Computed values

Within HSE06 hybrid DFT, Si substituting for Ga in a sheet of Mn2Ga2Se5 (25% Si) (remark: not the ground state) is found to have a DOS near EF (about ±0.4 eV) of 0.097 states/eV per atom, a spin polarization near EF of -20.53 %, a net magnetic moment of the simulation cell (spin only) of 19.77 μ_B and a highest spin moment of any atom of 4.622 μ_B. VGa3 in I4/mmm, tetragonal was studied in HISS, where its DOS near EF (about ±0.4 eV) equals 0.139 states/eV per atom. Neutral antisite Au on the Zn sublattice (5-fold site) in Ba2Au4Zn3Ga in P-4m2, tetragonal (simulation box of 30 atoms) was studied in HSE06 hybrid DFT, where its DOS near EF (about ±0.4 eV) equals 0.377 states/eV per atom. Within r2SCAN+D3(BJ), neutral antisite Nb on the W sublattice in Nb6WAl in Pm-3, cubic (simulation box of 32 atoms) is found to have a DOS near EF (about ±0.4 eV) of 0.802 states/eV per atom. Sc10Ga3Bi3 in P-62m, hexagonal was studied in r2SCAN+rVV10, where its DOS near EF (about ±0.4 eV) equals 0.683 states/eV per atom. A neutral Pt self-interstitial in BaIrPtO6 in P312, trigonal (simulation box of 27 atoms) was studied in GGA-PBEsol (remark: doubtful: the moment doesn't fit the electron count, so bands are partly filled on this k-mesh), where its DOS near EF (about ±0.4 eV) equals 0.351 states/eV per atom, its spin polarization near EF equals -33.53 %, its net magnetic moment of the simulation cell (spin only) equals 4.78 μ_B and its highest spin moment of any atom equals 0.617 μ_B. W2TiMoSe8 in Pmm2, orthorhombic was studied in HSE06 hybrid DFT, where its DOS near EF (about ±0.4 eV) equals 0.197 states/eV per atom. Within MS0, a neutral Ta vacancy (site 1 of 4) in VTa4NbC6 in P3m1, trigonal (simulation box of 48 atoms) is found to have a DOS near EF (about ±0.4 eV) of 0.326 states/eV per atom. Neutral antisite Te on the Sc sublattice in Sc2SbTe in R-3m, rhombohedral (simulation box of 28 atoms) was studied in GGA-PBEsol, where its DOS near EF (about ±0.4 eV) equals 0.476 states/eV per atom. Within GGA-PBEsol, Zn2Ga3AlIn2 in C2/m, monoclinic is found to have a DOS near EF (about ±0.4 eV) of 0.359 states/eV per atom. Within r2SCAN+rVV10, an Al atom occupying a Fe lattice site (15-fold site) in Fe5Si3 in P63/mcm, hexagonal (1/20 substitution) is found to have a DOS near EF (about ±0.4 eV) of 0.620 states/eV per atom, a spin polarization near EF of -55.25 % and a highest spin moment of any atom of 2.303 μ_B. Within HISS, a neutral Au vacancy in La2Rh3Au in R-3m, rhombohedral (simulation box of 24 atoms) is found to have a DOS near EF (about ±0.4 eV) of 0.505 states/eV per atom. Ag substituting for In in Mg2Pd9In in P4/mmm (1 in 4) was studied in rMS-RPBEl, where its DOS near EF (about ±0.4 eV) equals 0.839 states/eV per atom. Within GGA-PBEsol, a neutral Rh vacancy (6-fold site) in Rh5GaS8 in I-4m2, tetragonal (simulation box of 28 atoms) is found to have a DOS near EF (about ±0.4 eV) of 0.460 states/eV per atom. Pt16BiSb in C2/m, monoclinic was studied in HSE06 hybrid DFT, where its DOS near EF (about ±0.4 eV) equals 0.743 states/eV per atom and its E_mix (ref. Pt8Sb and Pt8Bi, both I4/mmm) equals 0.992 meV/atom. Measurements on Fe2B (I4/mcm) find an ordered moment of 1.9 μB (tetragonal CuAl2-type, for Fe). Fe2B in I4/mcm, tetragonal was studied in OFR2, where its DOS near EF (about ±0.4 eV) equals 0.683 states/eV per atom, its spin polarization near EF equals -16.42 % and its highest spin moment of any atom equals 1.960 μ_B. A neutral O interstitial in Sn3Se4 in R-3m, rhombohedral (simulation box of 28 atoms) was studied in HSE06 hybrid DFT, where its DOS near EF (about ±0.4 eV) equals 0.296 states/eV per atom. An In atom occupying an Au lattice site in Sr2Pt3AuGe4 in P-4m2, tetragonal (1/4 substitution) was studied in HSE06 hybrid DFT, where its DOS near EF (about ±0.4 eV) equals 0.343 states/eV per atom. Within GGA-PBEsol, a N atom occupying a H lattice site in LiNiH3 in Pm-3m, cubic (1/24 substitution) is found to have a DOS near EF (about ±0.4 eV) of 0.180 states/eV per atom, a spin polarization near EF of -1.28 %, a net magnetic moment of the simulation cell (spin only) of 1.673 μ_B and a highest spin moment of any atom of 0.583 μ_B. Within HSE12s, Hf15B3C2N10 in C2/m (close pair) is found to have a DOS near EF (about ±0.4 eV) of 0.182 states/eV per atom. Within SG4, a neutral Pd vacancy in Sc4Pd2NiZn in R-3m (32-atom cell) is found to have a DOS near EF (about ±0.4 eV) of 0.782 states/eV per atom. Within r2SCAN meta-GGA, a neutral Y self-interstitial in CaY2Te3 in P-3m1, trigonal (simulation box of 24 atoms) is found to have a DOS near EF (about ±0.4 eV) of 0.483 states/eV per atom. Within optB86b-vdW, Ru substituting for Rh in Mg5RhAg in P4/mmm (1 in 4) is found to have a DOS near EF (about ±0.4 eV) of 0.408 states/eV per atom. Within HSE06 hybrid DFT, a neutral Pd vacancy in Ti2PdSi2 in P4/mbm (30-atom cell) is found to have a DOS near EF (about ±0.4 eV) of 0.412 states/eV per atom. Within TPSS, a neutral Ge vacancy (site 3 of 7) in SnGe11 in Pmm2 (24-atom cell) is found to have a DOS near EF (about ±0.4 eV) of 0.196 states/eV per atom. A Si atom occupying a Cu lattice site in AuCu I (1/16 substitution) was studied in BEEF-vdW, where its DOS near EF (about ±0.4 eV) equals 0.308 states/eV per atom. Within HSE06 hybrid DFT, a Bi atom occupying a Ni lattice site in HfNi2Si2 in I4/mmm, tetragonal (Bi doping level: 25%) is found to have a DOS near EF (about ±0.4 eV) of 0.332 states/eV per atom. La4InSnGe4 in P4/m, tetragonal was studied in MS2, where its DOS near EF (about ±0.4 eV) equals 0.451 states/eV per atom. Within r2SCAN+SOC, Hf2Ir5Pt in Pbam is found to have a DOS near EF (about ±0.4 eV) of 0.573 states/eV per atom. Within r2SCAN+SOC, BaCa3Al8 in Cm, monoclinic is found to have a DOS near EF (about ±0.4 eV) of 0.474 states/eV per atom. α-MoB2 was studied in rMS-RPBEl, where its DOS near EF (about ±0.4 eV) equals 0.476 states/eV per atom. Within r2SCAN-L, Zr3TaC2N2 in R-3m, rhombohedral is found to have a DOS near EF (about ±0.4 eV) of 0.305 states/eV per atom.